- PdNi3Si4 (Pm): DFT (PBEsol) lattice parameter a 5.248 Å, unit-cell parameter b 3.351 Å, c 5.699 Å, mass density 6.542 g/cc, mean NN distance 2.299 Å, angle β between the conventional lattice vectors a and c 90.27 degrees
- ordered Si<sub>0.5</sub>Sn<sub>0.5</sub> (No. 51), (001)-plane biaxial strain: -2.4%: GFN1-xTB (tight binding) strain energy E<sub>s</sub> 7.525 meV atom⁻¹, average in-plane stress (σ<sub>xx</sub> + σ<sub>yy</sub>)/2 (tensile > 0) -1.859 GPa
- hafnium chromium nitride (Hf<sub>5</sub>CrN<sub>6</sub>) (No. 123): DFT (PBEsol) formation energy per atom -1.7 eV per atom
- Ti (Im-3m): DFT (PBEsol) volume per atom 17 Å3/atom [observed: volume = 17.68 Å³/atom (298 K, diffraction)]
- ZrSe2 (P-3m1), -4.5% uniaxial strain along [11-20]: PBE+D3(BJ) strain energy E<sub>s</sub> 16.80 meV atom⁻¹, tension-positive uniaxial stress -4.834 GPa
- SiP<sub>2</sub>O<sub>7</sub> (No. 176), (0001)-plane biaxial strain: -1.5%: DFT (r2SCAN) calculated direct gap E<sub>g</sub>,dir 6.925 eV
- ReSSe, sheet: rSCAN N(E<sub>F</sub>) 0.534 states/eV per atom
- Pd3RuGe2Si2 (Pm): DFT (PBE) formation energy per atom -0.5 eV per atom
- Ir-Pt-Al compound IrPt<sub>3</sub>Al<sub>4</sub> (No. 6): PET-OMat-S (machine-learned potential) lowest Γ-point phonon frequency excluding acoustic modes (imaginary reported as negative) 70.52 cm-1
- strontium ruthenium tin oxide (Sr<sub>3</sub>Ru<sub>2</sub>SnO<sub>9</sub>) (No. 65), (001)-plane biaxial strain: -0.75%: DFT (PBE) total magnetic moment per atom 0.3 μ_B/atom
- ordered Ti<sub>0.5</sub>Zr<sub>0.5</sub>O<sub>2</sub> (No. 166): WC calculated band gap E<sub>g</sub> 1.5 eV [observed: Ti0.5Zr0.5O2 (alloy, Pbcn): band gap = 3.65 eV (diffuse reflectance at room temperature)]
- indium gallium aluminum arsenide (InGaAlAs<sub>3</sub>) (No. 156), strained +1.8% in shear between [0001] and [11-20]: GFN1-xTB (tight binding) strain energy E<sub>s</sub> 0.299 meV atom⁻¹, shear stress τ 0.227 GPa
- CuAu-I Al<sub>0.5</sub>Ga<sub>0.5</sub>As: DFT (PBEsol) calculated band gap E<sub>g</sub> 1.0 eV
- HfSrO<sub>2</sub>F<sub>2</sub> (No. 160): SevenNet-l3i5 (machine-learned potential) (remark: without LO-TO splitting) ω<sub>max</sub>(Γ) 671 cm-1
- zinc indium scandium oxide (Zn<sub>4</sub>InScO<sub>7</sub>) (No. 194): DFT (PBE) effective mass of electrons 0.21 m0
- ordered In<sub>0.5</sub>Ga<sub>0.5</sub>Se (No. 23): RPBE (remark: without LO-TO splitting) ω<sub>max</sub>(Γ) 233 cm-1
- tantalum oxide (Ta<sub>2</sub>O<sub>5</sub>) (No. 55): r2SCANh calculated direct gap E<sub>g</sub>,dir 4.177 eV [observed: Ta2O5 (Amm2): band gap = 4.0 eV (powder, diffuse reflectance)]
- ordered Hf<sub>0.5</sub>Zr<sub>0.5</sub>O<sub>2</sub> (No. 7): DFT (r2SCAN) calculated direct gap E<sub>g</sub>,dir 4.380 eV
- Sc-Co-In compound Sc<sub>5</sub>Co<sub>2</sub>In<sub>4</sub> (No. 55): DFT (PBE) formation energy per atom -0.5 eV per atom
- K5SrCaP3 (I-4m2): revPBE+D3(BJ) (remark: doubtful: it includes the strain energy of another functional's geometry) formation energy per atom -0.5 eV per atom
- cesium lead tin chloride (Cs<sub>2</sub>PbSnCl<sub>6</sub>) (No. 83), uniaxial [110] strain of -3%, laterally clamped: DFT (PBEsol) effective mass of electrons 0.22 m0
- Heusler Co<sub>2</sub>MnSi (No. 225): SCAN total magnetic moment per atom 1.2 μ_B/atom [observed: saturation moment per atom = 1.235 μB (polycrystal, 4.2 K, magnetisation at 70 kOe)]
- beta-InSe: DFT (LDA) arithmetic mean of the Voigt and Reuss shear moduli 14.58 GPa, Young's modulus (Voigt–Reuss–Hill average) 37.45 GPa, C11 70.82 GPa, C12 23.64 GPa, C13 13.10 GPa
- Ge<sub>2</sub>Si (No. 156), uniaxial [11-20] strain of -0.75%: DFT (PBEsol) lattice parameter a 3.960 Å, c 19.39 Å, mass density 4.394 g/cc, mean NN distance 2.409 Å, shortest center-to-vertex distance in the Si coordination polyhedron 2.393 Å, distance from Si to its farthest first-shell neighbor 2.418 Å
- Pt3PdGeSi3 (Pm): DFT (PBEsol) electronic DOS in a window of about ±0.2 eV centered on the Fermi energy 0.239 states/eV per atom
- Zn-Ru compound Zn<sub>3</sub>Ru<sub>2</sub> (No. 213): DFT (LDA) (remark: doubtful: it includes the strain energy of another functional's geometry) formation energy per atom -0.1 eV per atom
- VNbSe4 (Cmmm), -1% biaxial strain in the (001) plane: DFT (PBEsol) distance from V to its farthest first-shell neighbor 2.458 Å, perpendicular strain ε<sub>⊥</sub> along the (001) normal 0.798 %
- Bi<sub>5</sub>SbTe<sub>6</sub> (No. 156), (0001)-plane biaxial strain: -1.5%: PBE+D3(BJ) strain energy E<sub>s</sub> 3.248 meV atom⁻¹, average in-plane stress (σ<sub>xx</sub> + σ<sub>yy</sub>)/2 (tensile > 0) -1.037 GPa
- niobium phosphide (NbP) (No. 109): DFT (PBEsol) volume per atom 16 Å3/atom
- Cu-Co-Sn compound Cu<sub>5</sub>CoSn<sub>2</sub> (No. 25), at 10 gigapascals: DFT (r2SCAN) N(E<sub>F</sub>) 0.434 states/eV per atom
- aluminum nitride (AlN), +1.6% biaxial strain parallel to (10-10), zero out-of-plane strain: DFT (LDA) static ε<sub>r</sub> 9 [observed: unstrained AlN (wurtzite, P63mc): static permittivity = 9 (at 1 MHz)]
- tantalum manganese lead silicide (TaMnPb<sub>2</sub>Si<sub>2</sub>) (No. 12): SCAN electronic DOS in a window of about ±0.2 eV centered on the Fermi energy 0.493 states/eV per atom, near-E<sub>F</sub> spin polarization -25.13 %, largest atomic spin magnetic moment 3.944 μ_B